Relaxed structures from a DFT study of interstitial Pd in GeSe2 (I-42d)

They can include metastable forms and reference structures, such as a clean host or a free molecule. Learned potentials proposed many of the starting structures, and made any amorphous part.

A periodic cell (Ge16PdSe32, charge +2), relaxed in r2SCAN+rVV10:
49
Lattice="-11.5864 0 0 0 -11.5864 0 -5.7932 -5.7932 9.6418" pbc="T T T"
Ge -5.877 -11.491 0.076
Ge -11.491 -5.899 0.135
Se -10.127 -10.142 1.234
Se -4.367 -10.104 1.233
Se -7.276 -7.231 1.235
Se -4.395 -4.456 1.185
Se -10.091 -4.316 1.203
Se -7.263 -1.479 1.171
Se -1.379 -1.341 1.163
Se -1.446 -7.265 1.276
Ge -5.829 -8.679 2.439
Ge -11.549 -2.912 2.417
Ge -5.786 -2.837 2.413
Ge -11.587 -8.725 2.463
Se -10.128 -13.025 3.613
Se -4.293 -13.006 3.561
Se -13.044 -10.167 3.645
Se -7.254 -10.15 3.627
Se -10.133 -7.266 3.637
Se -13.059 -4.328 3.552
Se -7.175 -4.313 3.637
Se -4.375 -7.256 3.654
Ge -8.677 -14.471 4.815
Ge -2.884 -14.465 4.798
Ge -8.679 -8.7 4.837
Ge -2.925 -8.712 4.836
Se -13.031 -13.034 6.016
Se -7.233 -13.019 6.029
Se -4.378 -10.172 6.027
Se -13.038 -7.247 5.991
Se -10.137 -4.376 5.955
Se -4.335 -4.33 5.978
Se -10.131 -10.103 6.092
Se -7.232 -7.276 6.072
Ge -14.506 -11.62 7.21
Ge -8.718 -11.613 7.227
Ge -14.464 -5.763 7.173
Ge -8.662 -5.768 7.191
Se -13.033 -15.896 8.388
Se -7.283 -15.89 8.427
Se -15.924 -13.084 8.442
Se -13.064 -10.158 8.395
Se -15.909 -7.207 8.379
Se -10.243 -7.17 8.44
Se -10.101 -13.065 8.464
Se -7.108 -10.218 8.473
Ge -17.302 -17.277 9.525
Ge -11.674 -11.666 9.552
Pd -8.668 -8.699 9.614

A periodic cell (Ge16PdSe32, charge +4), relaxed in r2SCAN+rVV10 with forces of up to 0.16 eV/Å left:
49
Lattice="-11.5864 0 0 0 -11.5864 0 -5.7932 -5.7932 9.6418" pbc="T T T"
Ge -6.085 -5.895 0.003
Ge -11.317 -5.556 0.285
Se -1.382 -2.002 0.928
Se -7.201 -1.541 1.098
Se -4.436 -10.113 1.176
Se -7.474 -7.374 1.175
Se -4.385 -4.705 1.237
Se -10.243 -10.264 1.291
Se -1.407 -6.931 1.266
Se -9.816 -4.345 1.644
Ge -5.615 -2.835 2.263
Ge -11.684 -8.722 2.412
Ge -5.935 -8.741 2.381
Ge -11.501 -3.071 2.675
Se -4.104 -13.008 3.399
Se -13.163 -10.161 3.533
Se -6.898 -4.408 3.525
Se -7.346 -10.21 3.623
Se -4.48 -7.298 3.575
Se -9.92 -13.088 3.745
Se -10.293 -7.342 3.77
Se -12.997 -4.433 3.833
Ge -2.921 -14.479 4.846
Ge -8.653 -8.684 4.838
Ge -3.064 -8.745 4.786
Ge -8.33 -3.128 4.846
Se -4.496 -10.231 5.973
Se -13.155 -7.325 5.954
Se -7.21 -7.186 5.976
Se -10.017 -4.348 5.975
Se -13.098 -13.006 6.064
Se -7.387 -12.942 6.116
Se -4.401 -4.261 6.069
Ge -9.645 -12.223 6.157
Se -9.885 -9.928 6.606
Ge -14.504 -5.771 7.145
Ge -14.57 -11.551 7.207
Ge -8.687 -5.835 7.251
Se -13.018 -15.941 8.312
Se -10.14 -12.994 8.412
Se -13.114 -10.118 8.413
Se -15.866 -7.231 8.418
Se -7.319 -15.971 8.542
Se -16.092 -12.881 8.467
Se -10.14 -7.246 8.455
Pd -8.667 -11.028 8.722
Se -6.806 -9.481 8.793
Ge -11.632 -5.769 9.578
Ge -5.78 -5.83 9.554

A periodic cell (Ge16PdSe32, charge +1, net moment 1 μB), relaxed in r2SCAN+rVV10:
49
Lattice="-11.5864 0 0 0 -11.5864 0 -5.7932 -5.7932 9.6418" pbc="T T T"
Ge -5.841 -11.528 0.026
Ge -11.525 -5.852 0.067
Se -10.131 -10.125 1.215
Se -4.348 -10.129 1.206
Se -7.259 -7.26 1.217
Se -1.448 -7.242 1.236
Se -10.12 -4.307 1.192
Se -7.239 -1.482 1.166
Se -4.369 -4.459 1.285
Se -1.414 -1.34 1.259
Ge -11.587 -8.698 2.43
Ge -5.81 -8.705 2.417
Ge -11.568 -2.903 2.424
Ge -5.784 -2.858 2.423
Se -10.128 -13.035 3.614
Se -4.312 -13.016 3.597
Se -13.034 -10.13 3.634
Se -7.252 -10.15 3.617
Se -10.135 -7.261 3.628
Se -4.364 -7.278 3.632
Se -13.047 -4.327 3.596
Se -7.213 -4.318 3.619
Ge -14.474 -14.466 4.823
Ge -8.682 -14.476 4.816
Ge -8.684 -8.701 4.825
Ge -2.909 -8.702 4.84
Se -13.016 -13.035 6.022
Se -7.234 -13.038 6.022
Se -4.344 -10.163 6.038
Se -7.229 -7.262 6.031
Se -13.052 -7.238 6.018
Se -10.139 -4.354 5.981
Se -4.352 -4.331 5.99
Se -10.14 -10.119 6.053
Ge -14.475 -11.608 7.224
Ge -8.701 -11.601 7.205
Ge -14.495 -5.772 7.196
Ge -8.675 -5.781 7.176
Se -10.251 -7.19 8.344
Se -13.07 -15.914 8.423
Se -7.284 -15.93 8.439
Se -13.034 -10.155 8.426
Se -7.114 -10.193 8.374
Se -15.935 -7.217 8.408
Se -15.892 -13.06 8.458
Se -10.093 -13.03 8.469
Ge -17.34 -17.32 9.593
Ge -11.63 -11.633 9.616
Pd -8.681 -8.696 9.605

A periodic cell (Ge16PdSe32, charge +3, net moment 1 μB), relaxed in r2SCAN+rVV10:
49
Lattice="-11.5864 0 0 0 -11.5864 0 -5.7932 -5.7932 9.6418" pbc="T T T"
Ge -6.111 -5.892 0.062
Ge -11.231 -5.592 0.285
Se -1.246 -1.954 0.946
Se -4.436 -10.13 1.138
Se -7.243 -1.475 1.14
Se -10.159 -10.311 1.222
Se -7.503 -7.402 1.181
Se -1.294 -7.062 1.215
Se -4.574 -4.665 1.466
Se -9.727 -4.369 1.594
Ge -11.6 -8.792 2.37
Ge -5.939 -8.769 2.353
Ge -5.753 -2.722 2.447
Ge -11.351 -3.05 2.646
Se -4.099 -12.948 3.43
Se -13.158 -10.206 3.454
Se -7.32 -10.221 3.616
Se -10.201 -7.331 3.606
Se -4.497 -7.306 3.556
Se -10.115 -12.972 3.733
Se -12.98 -4.404 3.689
Se -7.06 -4.188 3.765
Ge -3.003 -8.751 4.706
Ge -14.424 -14.453 4.795
Ge -8.706 -8.712 4.79
Ge -8.641 -14.428 4.918
Se -4.411 -10.213 5.947
Se -13.097 -7.331 5.872
Se -13.013 -12.998 6.034
Se -10.296 -10.043 5.979
Se -7.251 -7.251 5.977
Se -4.327 -4.277 5.97
Se -10.116 -4.297 6.064
Se -7.286 -12.947 6.177
Ge -8.984 -11.609 7.069
Ge -14.458 -5.794 7.073
Ge -14.497 -11.562 7.172
Ge -8.716 -5.842 7.202
Se -13.025 -15.979 8.306
Se -15.863 -7.272 8.281
Se -16.033 -12.886 8.423
Se -13.088 -10.116 8.428
Se -10.162 -7.286 8.397
Se -7.287 -16.019 8.492
Se -10.167 -13.012 8.623
Se -6.846 -9.554 8.906
Pd -8.629 -11.099 9.353
Ge -5.721 -5.863 9.485
Ge -11.615 -5.812 9.556

A periodic cell (Ge16PdSe32, charge +2), relaxed in r2SCAN+rVV10 with forces of up to 0.11 eV/Å left:
49
Lattice="-11.5864 0 0 0 -11.5864 0 -5.7932 -5.7932 9.6418" pbc="T T T"
Ge -0.086 -11.596 0.03
Ge -5.793 -11.453 0.037
Se -4.291 -3.93 0.833
Se -1.544 -7.326 1.143
Se -10.307 -4.409 1.12
Se -1.608 -1.474 1.139
Se -7.291 -1.308 1.181
Se -10.231 -10.194 1.277
Se -4.206 -10.149 1.26
Se -6.153 -6.6 1.758
Ge -11.84 -3.05 2.272
Ge -5.904 -2.799 2.344
Ge -11.61 -8.644 2.418
Pd -3.95 -5.677 2.499
Ge -5.563 -8.812 2.608
Se -7.357 -10.036 3.441
Se -10.157 -7.127 3.518
Se -13.394 -4.569 3.524
Se -7.382 -4.289 3.467
Se -10.476 -13.185 3.565
Se -4.407 -13.063 3.604
Se -13.001 -10.104 3.683
Se -4.387 -7.393 4.197
Ge -8.73 -8.561 4.742
Ge -8.805 -2.857 4.695
Ge -3.061 -2.976 4.833
Ge -14.257 -8.764 5.132
Se -7.26 -12.981 5.74
Se -13.113 -13.119 5.934
Se -10.149 -10.104 5.854
Se -7.288 -7.219 6.04
Se -10.154 -4.301 6.004
Se -4.306 -10.173 6.123
Se -4.421 -4.377 6.148
Se -12.946 -7.184 6.278
Ge -8.674 -11.58 6.97
Ge -14.574 -11.787 7.235
Ge -8.704 -5.724 7.208
Ge -14.497 -5.73 7.39
Se -10.161 -13.053 8.123
Se -7.319 -10.205 8.325
Se -7.263 -15.903 8.438
Se -16.052 -13.187 8.432
Se -10.209 -7.112 8.401
Se -13.051 -15.79 8.529
Se -13.209 -10.256 8.465
Se -15.942 -7.218 8.53
Ge -11.371 -11.43 9.268
Ge -5.91 -11.676 9.544

A periodic cell (Ge16PdSe32), relaxed in r2SCAN+rVV10 with forces of up to 0.16 eV/Å left:
49
Lattice="-11.5864 0 0 0 -11.5864 0 -5.7932 -5.7932 9.6418" pbc="T T T"
Ge -0.106 -11.491 0.002
Ge -11.532 -5.776 0.086
Ge -5.854 -5.818 0.087
Se -7.219 -1.419 1.013
Se -4.432 -10.15 1.075
Se -10.13 -10.158 1.186
Se -10.108 -4.276 1.217
Se -1.499 -1.431 1.17
Se -7.322 -7.26 1.262
Se -4.406 -4.341 1.262
Se -1.31 -7.219 1.389
Ge -5.806 -2.771 2.343
Ge -5.907 -8.817 2.381
Ge -11.598 -2.826 2.38
Ge -11.442 -8.714 2.563
Se -10.213 -12.887 3.545
Se -4.408 -7.373 3.537
Se -7.381 -4.123 3.471
Se -4.359 -12.948 3.587
Se -7.266 -10.305 3.58
Se -13.039 -10.174 3.577
Se -13.05 -4.265 3.582
Se -9.927 -7.447 3.885
Ge -2.928 -14.43 4.784
Ge -8.776 -14.302 4.786
Ge -2.932 -8.763 4.758
Ge -8.42 -8.909 5.178
Se -7.153 -6.488 5.559
Se -4.436 -4.311 5.888
Se -13.055 -13.047 6.046
Se -4.365 -10.191 6.007
Se -13.13 -7.26 5.952
Se -10.219 -4.12 6.013
Se -7.27 -13.015 6.08
Se -10.169 -10.309 6.067
Pd -6.768 -8.41 6.915
Ge -14.652 -5.842 7.078
Ge -8.658 -5.531 7.113
Ge -14.488 -11.6 7.245
Ge -8.786 -11.687 7.335
Se -10.056 -7.136 8.202
Se -13.184 -16.01 8.293
Se -16.191 -7.243 8.332
Se -15.958 -13.017 8.452
Se -13.049 -10.174 8.462
Se -7.338 -15.764 8.569
Se -7.37 -10.179 8.587
Se -10.14 -13.094 8.652
Ge -11.595 -5.789 9.428

A periodic cell (Ge16PdSe32), relaxed in r2SCAN+rVV10:
49
Lattice="-11.5864 0 0 0 -11.5864 0 -5.7932 -5.7932 9.6418" pbc="T T T"
Ge -11.528 -5.772 0.044
Ge -5.858 -0.052 0.006
Se -10.083 -10.167 1.113
Se -4.418 -10.133 1.137
Se -7.295 -7.22 1.13
Se -1.396 -7.285 1.155
Se -4.449 -4.296 1.211
Se -1.331 -1.513 1.2
Se -10.041 -4.463 1.415
Se -7.335 -1.375 1.365
Ge -11.564 -8.774 2.338
Ge -5.839 -8.662 2.336
Ge -11.497 -2.898 2.491
Ge -5.865 -2.893 2.486
Se -13.068 -10.203 3.487
Se -4.344 -7.243 3.498
Se -4.343 -13.05 3.609
Se -7.23 -10.105 3.597
Se -10.173 -7.326 3.606
Se -13.03 -4.343 3.592
Se -10.106 -13.025 3.737
Se -7.259 -4.351 3.727
Ge -2.895 -8.714 4.671
Ge -8.692 -8.708 4.825
Ge -2.89 -2.909 4.798
Ge -8.681 -14.481 4.945
Se -4.35 -10.112 5.911
Se -13.025 -7.269 5.864
Se -13.034 -13.047 5.996
Se -10.08 -10.194 6.041
Se -7.295 -7.238 6.041
Se -4.341 -4.363 5.979
Se -7.196 -13.065 6.133
Se -10.169 -4.345 6.093
Ge -14.479 -11.536 7.125
Ge -14.494 -5.884 7.1
Ge -8.621 -11.576 7.3
Ge -8.751 -5.827 7.277
Se -12.938 -10.085 8.232
Se -16.037 -7.342 8.208
Se -13.118 -16.053 8.403
Se -15.875 -12.949 8.406
Se -7.284 -15.992 8.479
Se -10.085 -13.008 8.497
Se -7.203 -10.107 8.518
Se -10.182 -7.299 8.473
Ge -11.619 -11.561 9.601
Pd -14.517 -8.709 9.613
Ge -17.331 -5.845 9.582

A periodic cell (Ge16PdSe32), relaxed in r2SCAN+rVV10:
49
Lattice="-11.5864 0 0 0 -11.5864 0 -5.7932 -5.7932 9.6418" pbc="T T T"
Ge -5.737 -5.765 0.039
Ge -0.056 -0.032 0.031
Se -4.294 -10.159 1.144
Se -1.487 -7.205 1.136
Se -10.202 -10.121 1.172
Se -7.183 -7.273 1.166
Se -10.227 -4.276 1.202
Se -7.146 -1.499 1.198
Se -4.261 -4.45 1.409
Se -1.534 -1.361 1.387
Ge -5.762 -8.745 2.362
Ge -11.618 -8.634 2.355
Ge -11.652 -2.892 2.489
Ge -5.726 -2.893 2.481
Se -7.256 -10.177 3.517
Se -10.125 -7.211 3.516
Se -10.144 -13.047 3.629
Se -13.015 -10.078 3.612
Se -4.365 -7.293 3.619
Se -7.249 -4.334 3.599
Se -4.322 -13.033 3.728
Se -13.052 -4.347 3.726
Ge -8.683 -8.69 4.689
Ge -14.479 -8.683 4.84
Ge -8.688 -2.903 4.817
Ge -14.476 -14.479 4.942
Se -10.134 -10.103 5.916
Se -7.234 -7.25 5.894
Se -7.239 -13.035 5.999
Se -4.289 -10.174 6.04
Se -10.131 -4.35 6.016
Se -12.987 -13.046 6.107
Se -13.079 -7.224 6.068
Se -4.379 -4.337 6.095
Ge -8.681 -11.526 7.136
Ge -8.693 -5.862 7.139
Ge -14.418 -11.572 7.285
Ge -14.541 -5.806 7.289
Se -7.143 -10.069 8.238
Se -10.238 -7.32 8.241
Se -7.303 -16.025 8.425
Se -10.073 -12.943 8.421
Se -13.076 -15.966 8.488
Se -15.873 -12.999 8.497
Se -12.992 -10.108 8.499
Se -15.968 -7.275 8.494
Ge -5.814 -11.545 9.602
Pd -8.696 -8.695 9.615
Ge -11.547 -5.822 9.603

A periodic cell (Ge32PdSe64, charge +2), relaxed in r2SCAN+rVV10:
97
Lattice="0 -11.5864 -9.6418 -11.5864 0 -9.6418 11.5864 0 -9.6418" pbc="T T T"
Se -1.409 -10.11 -25.301
Ge -2.882 -8.684 -24.099
Se -4.317 -10.138 -22.908
Se 1.442 -10.113 -22.894
Se -1.423 -7.238 -22.884
Ge 2.867 -11.562 -21.678
Ge 2.928 -5.811 -21.678
Se -7.223 -10.154 -20.503
Se -1.439 -10.158 -20.486
Se 4.313 -10.093 -20.478
Se -4.31 -7.276 -20.486
Se 1.481 -7.28 -20.479
Se -1.318 -4.424 -20.457
Ge 5.698 -11.473 -19.165
Ge 0.104 -5.899 -19.16
Se 1.435 -10.158 -18.055
Se -10.115 -10.123 -18.094
Se -4.346 -10.127 -18.102
Se -7.262 -7.248 -18.088
Se 4.366 -7.214 -18.053
Se -4.406 -4.451 -18.117
Se 1.492 -4.315 -18.083
Se -1.379 -1.334 -18.118
Se 7.234 -10.109 -18.022
Se -1.43 -7.261 -18.011
Ge -5.804 -8.71 -16.897
Ge 0.029 -2.92 -16.865
Ge 0.004 -8.741 -16.821
Ge 5.799 -8.636 -16.825
Se -7.267 -10.132 -15.694
Se 4.372 -10.113 -15.654
Se -4.386 -7.266 -15.655
Se -10.125 -7.241 -15.69
Se -7.227 -4.353 -15.691
Se -1.489 -4.331 -15.737
Se 4.358 -4.318 -15.651
Se -4.301 -1.448 -15.736
Se 1.442 -1.434 -15.687
Se -1.482 -10.16 -15.649
Se 1.433 -7.266 -15.649
Se 7.279 -7.216 -15.648
Ge -8.694 -8.685 -14.47
Ge -2.904 -8.69 -14.46
Ge 2.905 -8.69 -14.463
Ge -8.681 -2.907 -14.466
Ge -2.893 -2.888 -14.468
Ge 2.899 -2.883 -14.466
Se 1.476 -10.157 -13.277
Se -7.238 -7.258 -13.258
Se -1.471 -7.23 -13.275
Se 4.327 -7.217 -13.278
Se -10.106 -4.394 -13.276
Se -4.342 -4.339 -13.288
Se 1.431 -4.303 -13.271
Se -7.214 -1.484 -13.275
Se -1.444 -1.437 -13.289
Se 4.318 -1.387 -13.28
Se -4.364 -10.138 -13.246
Se 7.256 -4.306 -13.188
Ge -2.877 -11.557 -12.075
Ge 2.951 -11.585 -12.102
Ge -2.905 -5.781 -12.062
Ge 2.851 -5.792 -12.101
Ge 8.676 -5.824 -12.067
Ge -2.885 -0.005 -12.056
Se -1.481 -10.103 -10.85
Se -4.355 -7.217 -10.859
Se 1.432 -7.224 -10.87
Se 4.326 -4.352 -10.913
Se -1.457 -4.341 -10.862
Se -10.114 -1.438 -10.919
Se -4.333 -1.448 -10.861
Se -7.249 -4.351 -10.827
Se 1.457 -1.437 -10.829
Se 7.117 -1.366 -10.819
Ge 0.096 -11.5 -9.772
Ge 5.704 -5.875 -9.766
Ge -0.012 -5.782 -9.661
Pd 8.694 -2.892 -9.681
Ge -5.776 -0.009 -9.656
Ge -5.778 -5.777 -9.627
Ge -0.009 -0.012 -9.622
Se -1.446 -7.248 -8.466
Se 1.429 -4.351 -8.438
Se -4.337 -4.333 -8.428
Se -1.452 -1.456 -8.423
Se 4.31 -1.468 -8.44
Se -7.218 -1.439 -8.432
Ge 0.009 -8.667 -7.26
Ge -5.78 -2.888 -7.228
Ge -0.008 -2.906 -7.229
Ge 5.773 -2.864 -7.223
Se -1.442 -4.348 -6.002
Se -4.343 -1.452 -5.998
Se 1.438 -1.477 -6.007
Ge -2.891 -2.902 -4.82
Se -1.456 -1.488 -3.551

A periodic cell (Ge32PdSe64), relaxed in r2SCAN+rVV10:
97
Lattice="0 -11.5864 -9.6418 -11.5864 0 -9.6418 11.5864 0 -9.6418" pbc="T T T"
Ge 0.139 -8.679 -26.309
Se -1.447 -10.127 -25.272
Ge -2.895 -8.688 -24.081
Ge 3.184 -8.857 -23.763
Se 1.447 -10.308 -22.938
Se -4.344 -10.137 -22.895
Se -1.469 -7.224 -22.879
Pd 4.824 -8.417 -22.015
Se 1.586 -7.133 -20.649
Se -1.466 -10.162 -20.509
Se -7.249 -10.116 -20.487
Se -4.366 -7.213 -20.48
Se -1.436 -4.344 -20.502
Se 4.163 -10.153 -20.395
Ge 0.074 -5.784 -19.375
Ge -5.8 -11.577 -19.307
Ge 5.847 -11.493 -19.297
Ge 5.681 -5.724 -19.269
Ge -11.566 -11.508 -19.23
Se -1.397 -7.217 -18.184
Se -4.36 -10.102 -18.149
Se 1.395 -10.113 -18.114
Se 7.248 -10.028 -18.09
Se 4.296 -7.217 -18.051
Se -4.377 -4.317 -18.097
Se 1.452 -4.32 -18.119
Se -1.424 -1.413 -18.079
Se -10.102 -10.128 -17.991
Se -7.26 -7.224 -18.036
Ge -5.826 -8.732 -16.882
Ge -0.022 -8.657 -16.904
Ge 5.776 -8.63 -16.852
Ge -0.006 -2.905 -16.899
Ge 5.77 -2.887 -16.853
Se -7.395 -4.163 -15.856
Se -7.196 -10.224 -15.694
Se -1.476 -10.103 -15.713
Se 4.314 -10.08 -15.681
Se -4.367 -7.252 -15.727
Se 1.392 -7.214 -15.667
Se -1.463 -4.344 -15.704
Se 4.321 -4.335 -15.659
Se 1.433 -1.477 -15.671
Se -4.325 -1.429 -15.657
Se 7.229 -7.227 -15.616
Se -9.905 -7.386 -15.393
Ge -2.928 -8.676 -14.508
Ge 2.862 -8.644 -14.473
Ge -2.877 -2.897 -14.471
Ge 2.869 -2.912 -14.445
Ge 8.671 -2.86 -14.444
Se -7.131 -6.486 -13.722
Se -4.342 -10.135 -13.277
Se 1.432 -10.098 -13.272
Se -1.522 -7.243 -13.258
Se -4.376 -4.33 -13.314
Se -7.269 -1.346 -13.321
Se 4.29 -7.207 -13.248
Se 1.411 -4.341 -13.237
Se 7.24 -4.293 -13.211
Se -10.179 -4.09 -13.237
Se -1.45 -1.466 -13.236
Se 4.315 -1.512 -13.188
Ge 2.879 -11.53 -12.058
Ge -3.026 -5.85 -12.089
Ge -8.641 -5.536 -12.15
Ge -2.915 -0.017 -12.062
Ge -2.851 -11.534 -12.046
Ge 2.842 -5.786 -12.021
Ge 8.674 -5.775 -12.04
Ge 2.796 -0.126 -12.017
Se -4.585 -7.268 -10.899
Se -4.39 -1.452 -10.886
Se 7.23 -1.367 -10.885
Se -1.452 -10.083 -10.802
Se 1.392 -7.239 -10.835
Se -1.621 -4.462 -10.769
Se 4.298 -4.355 -10.815
Se -10.168 -1.365 -10.848
Se -7.3 -4.177 -10.725
Se 1.413 -1.526 -10.722
Ge -0.06 -5.833 -9.593
Ge 5.758 -5.794 -9.623
Ge -0.053 -0.014 -9.631
Se 4.399 -1.341 -8.471
Se -4.39 -4.369 -8.403
Se 1.374 -4.354 -8.427
Se -1.511 -1.455 -8.449
Se -7.233 -1.409 -8.412
Se -1.362 -7.288 -8.267
Ge 5.814 -2.811 -7.276
Ge -0.056 -2.879 -7.235
Se 1.352 -1.341 -6.111
Se -1.484 -4.313 -6.004
Se -4.388 -1.438 -5.998
Ge 2.83 -2.727 -4.891
Se -1.447 -1.41 -3.625

A periodic cell (Ge32PdSe64, charge +1, net moment 1 μB), relaxed in r2SCAN+rVV10:
97
Lattice="0 -11.5864 -9.6418 -11.5864 0 -9.6418 11.5864 0 -9.6418" pbc="T T T"
Se -1.43 -10.118 -25.313
Ge -2.889 -8.695 -24.103
Se -4.329 -10.137 -22.899
Se 1.446 -10.123 -22.903
Se -1.443 -7.245 -22.903
Ge 2.878 -11.57 -21.691
Se -1.314 -4.396 -20.561
Se -7.237 -10.156 -20.494
Se -1.443 -10.153 -20.486
Se 4.304 -10.108 -20.474
Se 1.496 -7.269 -20.475
Se -4.305 -7.242 -20.469
Ge 5.738 -11.519 -19.236
Ge 0.067 -5.856 -19.233
Se -10.121 -10.116 -18.093
Se -4.35 -10.131 -18.093
Se 1.439 -10.142 -18.065
Se 7.234 -10.134 -18.051
Se -7.251 -7.255 -18.086
Se 4.363 -7.23 -18.062
Se 1.459 -4.307 -18.101
Se -1.429 -7.236 -18.043
Se -4.376 -4.45 -18.016
Se -1.408 -1.333 -18.015
Ge -5.799 -8.702 -16.884
Ge 5.796 -8.67 -16.85
Ge 0.013 -2.912 -16.856
Ge 0.007 -8.706 -16.848
Se -7.257 -10.131 -15.682
Se -1.462 -10.134 -15.664
Se 4.358 -10.124 -15.661
Se -4.362 -7.26 -15.667
Se 1.449 -7.255 -15.658
Se -10.13 -7.243 -15.679
Se 7.26 -7.242 -15.66
Se -7.235 -4.332 -15.675
Se -1.47 -4.337 -15.692
Se 4.352 -4.327 -15.659
Se 1.45 -1.454 -15.67
Se -4.319 -1.444 -15.689
Ge -8.691 -8.685 -14.468
Ge -2.894 -8.681 -14.462
Ge 2.905 -8.69 -14.46
Ge -8.687 -2.899 -14.459
Ge -2.893 -2.89 -14.456
Ge 2.904 -2.889 -14.458
Se -4.34 -10.13 -13.26
Se 1.465 -10.144 -13.267
Se -7.236 -7.248 -13.268
Se -1.456 -7.232 -13.265
Se 4.341 -7.23 -13.269
Se -10.113 -4.366 -13.261
Se -4.338 -4.34 -13.268
Se 1.453 -4.323 -13.256
Se -7.236 -1.463 -13.26
Se -1.447 -1.44 -13.271
Se 4.329 -1.416 -13.264
Se 7.253 -4.325 -13.233
Ge -2.883 -11.574 -12.081
Ge -2.897 -5.788 -12.057
Ge 2.886 -5.793 -12.075
Ge 8.685 -5.809 -12.075
Ge -2.89 -0.001 -12.054
Ge -8.666 -5.805 -12.05
Se -4.351 -7.223 -10.856
Se 1.449 -7.223 -10.859
Se -1.451 -4.351 -10.853
Se 4.353 -4.353 -10.88
Se -10.14 -1.439 -10.885
Se -4.339 -1.44 -10.854
Se 7.117 -1.398 -10.92
Se -1.481 -10.137 -10.835
Se -7.243 -4.356 -10.837
Se 1.453 -1.432 -10.839
Ge 0.053 -11.54 -9.695
Ge 5.75 -5.836 -9.69
Pd 8.698 -2.893 -9.683
Ge -5.784 -5.786 -9.632
Ge 0 -5.787 -9.65
Ge -5.786 -0.006 -9.646
Ge -0.002 -0.003 -9.629
Se -1.439 -7.245 -8.454
Se 4.344 -1.473 -8.454
Se -4.342 -4.34 -8.433
Se 1.44 -4.344 -8.439
Se -7.227 -1.445 -8.432
Se -1.444 -1.447 -8.427
Ge 0.009 -8.677 -7.245
Ge -5.788 -2.897 -7.232
Ge 0.001 -2.898 -7.232
Ge 5.79 -2.873 -7.214
Se -1.441 -4.341 -6.02
Se -4.346 -1.456 -6.016
Se 1.445 -1.465 -6.015
Ge -2.892 -2.9 -4.832
Se -1.451 -1.47 -3.598
Ge 2.916 0 -2.433

A periodic cell (Ge16PdSe32, charge +2), relaxed in r2SCAN+rVV10:
49
Lattice="-11.5864 0 0 0 -11.5864 0 -5.7932 -5.7932 9.6418" pbc="T T T"
Se -10.201 -10.43 0.999
Se -4.31 -10.119 1.122
Se -1.302 -7.274 1.114
Se -7.215 -7.247 1.145
Se -7.073 -1.499 1.132
Se -4.281 -4.403 1.192
Pd -9.765 -1.456 1.168
Se -1.785 -1.465 1.156
Se -10.222 -4.083 1.323
Ge -5.782 -8.713 2.337
Ge -11.532 -8.799 2.364
Ge -5.71 -2.974 2.407
Ge -11.93 -2.84 2.464
Se -13.036 -10.174 3.547
Se -7.23 -10.198 3.501
Se -10.075 -7.342 3.487
Se -7.31 -4.335 3.504
Se -10.288 -12.986 3.589
Se -4.345 -7.279 3.558
Se -4.383 -13.072 3.683
Se -13.176 -4.41 3.678
Ge -8.616 -8.744 4.741
Ge -2.891 -8.706 4.745
Ge -8.688 -2.89 4.759
Ge -2.989 -14.528 4.911
Se -10.213 -4.335 5.845
Se -7.25 -13.019 5.939
Se -4.278 -10.219 5.93
Se -7.239 -7.183 5.883
Se -10.094 -10.107 5.996
Se -13.058 -7.263 5.991
Se -13.014 -13.172 6.073
Se -4.443 -4.381 6.116
Ge -8.775 -5.8 7.044
Ge -14.375 -11.568 7.18
Ge -8.677 -11.588 7.186
Ge -14.5 -5.827 7.195
Se -10.208 -7.241 8.25
Se -7.368 -15.934 8.285
Se -10.093 -13.032 8.398
Se -12.97 -10.123 8.403
Se -7.219 -10.123 8.368
Se -16.057 -7.341 8.369
Se -13.122 -15.974 8.46
Se -15.819 -12.947 8.466
Ge -6.105 -5.912 9.504
Ge -11.523 -5.758 9.544
Ge -11.544 -11.596 9.611
Ge -17.316 -11.505 9.558

A periodic cell (Ge16PdSe32, charge +2), relaxed in r2SCAN+rVV10 with forces of up to 0.17 eV/Å left:
49
Lattice="-11.5864 0 0 0 -11.5864 0 -5.7932 -5.7932 9.6418" pbc="T T T"
Ge -0.03 -11.605 0.042
Ge -5.837 -11.541 0.011
Se -4.547 -4.088 0.914
Se -1.328 -7.159 1.062
Se -9.939 -4.353 1.133
Se -10.185 -10.119 1.247
Se -4.385 -10.132 1.238
Se -7.271 -7.232 1.232
Se -7.316 -1.379 1.213
Pd -2.108 -4.728 1.289
Se -1.425 -1.587 1.26
Ge -5.822 -8.679 2.433
Ge -11.457 -3.001 2.374
Ge -5.882 -2.798 2.439
Ge -11.567 -8.655 2.503
Se -4.283 -13.042 3.54
Se -10.102 -13.105 3.602
Se -13.107 -10.062 3.577
Se -7.277 -10.1 3.642
Se -4.376 -7.206 3.608
Se -13.001 -4.476 3.639
Se -7.174 -4.356 3.646
Se -10.134 -7.214 3.685
Ge -2.955 -8.639 4.843
Ge -8.641 -2.924 4.83
Ge -2.942 -2.941 4.79
Ge -8.7 -8.679 4.882
Se -12.989 -13.071 5.847
Se -7.236 -13.03 6.036
Se -10.184 -10.151 6.027
Se -4.366 -10.188 5.972
Se -4.365 -4.368 6.012
Se -10.109 -4.331 6.027
Se -13.064 -7.276 6.087
Se -7.249 -7.273 6.116
Ge -14.428 -11.636 7.068
Ge -8.785 -11.664 7.175
Ge -14.492 -5.78 7.255
Ge -8.704 -5.782 7.266
Se -15.83 -13.127 8.276
Se -13.034 -10.217 8.33
Se -13.062 -15.896 8.43
Se -7.25 -15.941 8.498
Se -10.131 -13.11 8.464
Se -7.304 -10.244 8.533
Se -15.941 -7.206 8.464
Se -10.172 -7.19 8.452
Ge -17.1 -11.615 9.515
Ge -11.642 -11.676 9.578
